Computed values

MgSnF<sub>6</sub> (space group P312)
functional: RPA@r²SCAN
ΔH<sub>f</sub>: -3.1 eV per atom

CaMgTi<sub>4</sub>O<sub>10</sub> (space group Amm2)
functional: HSE06
remark: doubtful
electron effective mass: 1.26 mₑ

Y<sub>2</sub>Co<sub>2</sub>In (space group Immm)
functional: BEEF-vdW
mean atomic volume: 20 A^3/atom

Co<sub>3</sub>Sb (space group Pm-3m)
functional: PBEsol
K<sub>0</sub>: 225 GPa

Ni2SSe (space group I-4m2)
functional: PBEsol
ΔH<sub>f</sub>: -0.3 eV per atom

BaTeWO<sub>6</sub> (space group P3)
functional: WC
remark: doubtful
hole effective mass m<sub>h</sub>* harmonically averaged over directions: 3.389 mₑ

BaSrZrTaO<sub>6</sub> (space group P4/nmm)
functional: GAM
density of states N(E) averaged over approximately E<sub>F</sub> ± 0.4 eV: 0.207 states/eV per atom

Mg<sub>2</sub>CdS<sub>2</sub>Te (space group Cmc2<sub>1</sub>)
functional: PET-OMat-S (machine-learned potential)
mean atomic volume: 27 A^3/atom

HfPtS<sub>4</sub> (space group P-3m1)
functional: rev-vdW-DF2
mean atomic volume: 20 A^3/atom

KScPb<sub>2</sub>O<sub>6</sub> (space group P4/mmm), at a pressure of 6 GPa
functional: r2SCAN
density of states N(E) averaged over approximately E<sub>F</sub> ± 0.2 eV: 0.109 states/eV per atom

Ag<sub>4</sub>SiGeS<sub>6</sub> (space group Cm), at a pressure of 2 GPa
functional: r2SCAN
hole effective mass m<sub>h</sub>* harmonically averaged over directions: 0.963 mₑ

LuAg<sub>7</sub>O<sub>12</sub> (space group Im-3)
functional: SevenNet-l3i5 (machine-learned potential)
mean atomic volume: 13 A^3/atom

CeCu2BiO2Se2 (space group P4mm)
functional: PBEsol+U
density of states N(E) averaged over approximately E<sub>F</sub> ± 0.2 eV: 1.159 states/eV per atom
spin polarisation near the Fermi level: 93.12 %
largest single-site spin moment (m<sub>max</sub>): 0.798 μ_B

W<sub>5</sub>MoN<sub>6</sub> (space group P3m1)
functional: rev-vdW-DF2
density of states N(E) averaged over approximately E<sub>F</sub> ± 0.4 eV: 0.671 states/eV per atom

AlAsO4 (space group C2221)
functional: r2SCAN
mean atomic volume: 15 A^3/atom
experimental value: AlAsO4 (P3121): volume 13.61 Å³/atom (173 K, diffraction)

MnFe<sub>2</sub>Zn (space group P4/mmm)
functional: SevenNet-0 (machine-learned potential)
Voigt–Reuss–Hill shear modulus: 65.73 GPa
Young's modulus E in the Hill approximation: 171.9 GPa
highest zone-center phonon frequency of the computed cell: 265.4 1/cm
Poisson's ratio (Voigt–Reuss–Hill average): 0.308
polycrystalline longitudinal sound velocity: 5.369 km s⁻¹
shear sound speed (polycrystalline): 2.829 km s⁻¹

ordered InTe<sub>0.5</sub>Se<sub>0.5</sub> (space group Fmmm)
functional: mBJ
calculated band-gap energy: 0.3 eV

TaPt<sub>3</sub>Se<sub>8</sub> (space group C2/m), +0.8% uniaxial strain parallel to [001]
functional: r²SCAN+D3(BJ)
mean atomic volume: 22 A^3/atom

PtBr<sub>2</sub> (space group Pa-3)
functional: LDA
remark: doubtful: the cell is unstable against strain in DFT
K<sub>0</sub>: 103 GPa

LaNiRuIn2 (space group P4/nmm)
functional: r2SCAN
ρ<sub>calc</sub>: 8.198 g/cc
mean distance to the closest neighbouring atom: 2.680 Å
lattice parameter a: 4.723 Å
unit cell dimension c: 9.592 Å
mean first-shell distance at the In site: 2.617 Å

InGa<sub>2</sub>B<sub>2</sub>Bi<sub>5</sub> (space group R3m)
functional: MACE-MPA-0 (machine-learned potential)
ΔH<sub>f</sub>: 0.4 eV per atom

FeRuGa (space group P1)
functional: MACE-MPA-0 (machine-learned potential)
ΔH<sub>f</sub>: -0.1 eV per atom

Nb<sub>8</sub>Pb (space group I4/mmm)
functional: PET-OMAD-S (machine-learned potential)
remark: without LO-TO splitting
maximum zone-center phonon frequency (no LO-TO splitting): 205 1/cm

NaLu2NbO6 (space group R3), R3 order with 25% unlike pairs
functional: MACE-MPA-0 (machine-learned potential)
E − E(R3 order, 100% unlike pairs): 26.99 meV per atom

BaCuZn<sub>3</sub> (space group Pm-3m)
functional: MACE-MPA-0 (machine-learned potential)
mean atomic volume: 23 A^3/atom

Li<sub>2</sub>AgF<sub>3</sub> (space group P-3m1), at a pressure of 3 GPa
functional: EV93
electron effective mass: 1.19 mₑ

pyrite PtN<sub>2</sub>, (111) in-plane biaxial strain of -1.5%
functional: r²SCAN+rVV10
mean atomic volume: 9 A^3/atom

Ca2SnO4 (space group Pbam), +3% biaxial strain in the (100) plane
functional: sX-LDA
calculated smallest valence-to-conduction band gap at the same k-point: 4.008 eV
experimental value: unstrained Ca2SnO4 (Pbam): band gap 5.05 eV

CrWN2 (space group Cm)
functional: OFR2
remark: doubtful: it includes the strain energy of another functional's geometry
ΔH<sub>f</sub>: -0.6 eV per atom

Sb (space group Pm-3m)
functional: rev-vdW-DF2
K<sub>0</sub>: 51 GPa
experimental value: Sb (R-3m): bulk modulus 38.3 GPa (298 K, isothermal)

KTlCdSiS<sub>4</sub> (space group I222)
functional: PET-OMat-S+D3(BJ) (machine-learned potential)
remark: without LO-TO splitting
maximum zone-center phonon frequency (no LO-TO splitting): 482 1/cm

CaCu<sub>2</sub>S<sub>2</sub> (space group P-3m1)
functional: LDA
calculated band-gap energy: 0.9 eV